Calculated properties

Crystal, Symmetry, System, Functional, Remark, Result, observed
Al₂InN₄Y, Cm, -, HSE06@PBE, -, calculated minimum vertical band gap 3.053 eV, -
B2 AuMg, -, -, PBEsol, -, bulk elastic modulus 93 GPa, -
BiLi₆P, P6̄m2, "+1.5% biaxial strain in the (0001) plane, other dimensions held", PBEsol, -, calculated minimum vertical band gap 1.028 eV, -
AgGaOS, P3m1, at 7.5 GPa, SevenNet-l3i5 (machine-learned potential), -, atomic volume 15.4 Å³/atom, -
CuLaNb₂O₇, I4̄m2, -, PBEsol, -, atomic volume 12.9 Å³/atom, -
GaIn₃N₇Sc₃, R3m, +2.25% biaxial strain in the (0001) plane, PBE, -, calculated minimum vertical band gap 1.015 eV, -
Co₃Fe₂Ni₃, P4̄m2, +1.5% biaxial strain in the (001) plane, PBEsol, -, atomic volume 10.7 Å³/atom, -
Co2PdNi, Cmmm, -, EAM (force field), -, wavenumber of the lowest-lying optical phonon at the Brillouin zone centre (negative if imaginary) 94.63 cm-1, -
MgYGaO4, I4mm, -, r2SCAN, doubtful: it includes the strain energy of another functional's geometry, E_form -2.67 eV per atom, -
Fe, Fm3̄m, -, PBEsol, doubtful, electronic density of states near the Fermi level (within about 0.2 eV) 1.627 states/eV per atom; average electron speed at the Fermi level 3.748 10⁵ m/s; modulus of rigidity (Hill average) 191.4 GPa; VRH-averaged elastic modulus E 478.5 GPa; c11 472.1 GPa; c12 242.8 GPa, "Fe (Im-3m): shear modulus 80 GPa (99.9+% purity), Young's modulus 207 GPa (annealed)"
BiSb3Se2Te4, R3m, -3% biaxial strain in the (0001) plane, PBE+D3(BJ), -, atomic volume 29.3 Å³/atom, -
Al4PAs3, Amm2, -, PBEsol, doubtful, low-frequency dielectric constant 11.3, -
Al₂FFeO₄, P1, -, PBE+U, -, "calculated band gap on the k-point mesh, which may exceed the true gap (0 if below 0.1 eV) 2.26 eV", -
tetragonal AgI, P4/nmm, +3% biaxial strain in the (001) plane, PBE+D3(BJ), -, lattice constant a 4.523 Å; c lattice constant 5.956 Å; ρ_calc 6.399 g/cm3; mean nearest-neighbour (NN) spacing 2.893 Å; smallest first-neighbour distance of iodine 2.893 Å; distance from iodine to the furthest atom in its first coordination sphere 2.893 Å, unstrained AgI (β): density 5.67 g/cm³ (β form or βγ mixture at ordinary temperature)
GaAlO3, R3c, +0.5% uniaxial strain along [1-100], MACE-MPA-0 (machine-learned potential), -, "total energy per atom referenced to zero strain 0.229 meV/atom; uniaxial stress (+ tensile, − compressive) 1.581 GPa", -
vacancy-ordered double perovskite Br₆Rb₂Sn, -, +1% biaxial strain in the (110) plane, RPBE, -, atomic volume 42.9 Å³/atom, -
TaNi3, Pmmn, -2.4% uniaxial strain along [010], EAM (force field), -, "total energy per atom referenced to zero strain 6.711 meV/atom; uniaxial stress (+ tensile, − compressive) -7.741 GPa", -
Si3Ge5, P-43m, -, GFN1-xTB (tight binding), -, atomic volume 23.4 Å³/atom, -
O₅Ta₂, Pmmn, +2.4% biaxial strain in the (001) plane, SevenNet-0 (machine-learned potential), -, total energy per atom referenced to zero strain 25.29 meV/atom; average of the two in-plane principal stresses (tension taken as positive) 11.31 GPa, -
InAlSb2, P-4m2, +1.5% biaxial strain in the (001) plane, HSE06, -, calculated electronic band gap 1.12 eV, -
TiRuIr2Si8, P2/m, at 4 GPa, vdW-DF-cx, -, electronic density of states near the Fermi level (within about 0.4 eV) 0.380 states/eV per atom, -
CoAl, R-3m, spins alternating (0001) planes, LDA, -, electronic density of states near the Fermi level (within about 0.4 eV) 1.009 states/eV per atom; maximum spin magnetic moment on a single atom 0.537 Bohr magnetons, -
wurtzite SZn, P6₃mc, -, PBEsol, -, low-frequency dielectric constant 8.8, "SZn (sphalerite, F-43m): static permittivity 8.37 (298 K, at 10 kHz)"
Ga₄S₃Se, P3m1, -, PBE+D3, -, directional harmonic mean hole mass ⟨1/m_h*⟩⁻¹ 0.349 mₑ, -
2H-Se₂W, -, at 6 GPa, rev-vdW-DF2, without LO-TO splitting, highest-frequency Γ mode without LO–TO splitting 312 cm-1, Se2W (P63/mmc) at ambient pressure: highest zone-centre phonon 310 cm⁻¹ (resonant Raman scattering)
BrMoTe₄, P1̄, at 2 GPa, r²SCAN+D3(BJ), -, lattice constant a 6.778 Å; b lattice parameter 7.627 Å; c lattice constant 7.642 Å; ρ_calc 6.702 g/cm3; mean nearest-neighbour (NN) spacing 2.747 Å; smallest first-neighbour distance of bromine 2.933 Å, -
GeSiO4, Cmmm, +1.6% uniaxial strain along [100], PBEsol, -, calculated electronic band gap 2.95 eV, -
InGaS2, R3m, -, PBE+D3(BJ), -, E_form -0.62 eV per atom, -
beta-BrCu, -, -, PBE+D3(BJ), -, atomic volume 22.5 Å³/atom, volume 23.77 Å³/atom (diffraction)
Al₅As₄GaSb₂, P1, -, PBE0@PBE, -, calculated minimum vertical band gap 2.170 eV, -
beta-Ge3N4, P63/m, -, HSE06@PBE, -, calculated electronic band gap 3.63 eV, -
Mg2Sn, Fm-3m, on the lattice of Mg2Ge, PBEsol, -, bulk elastic modulus 85 GPa, -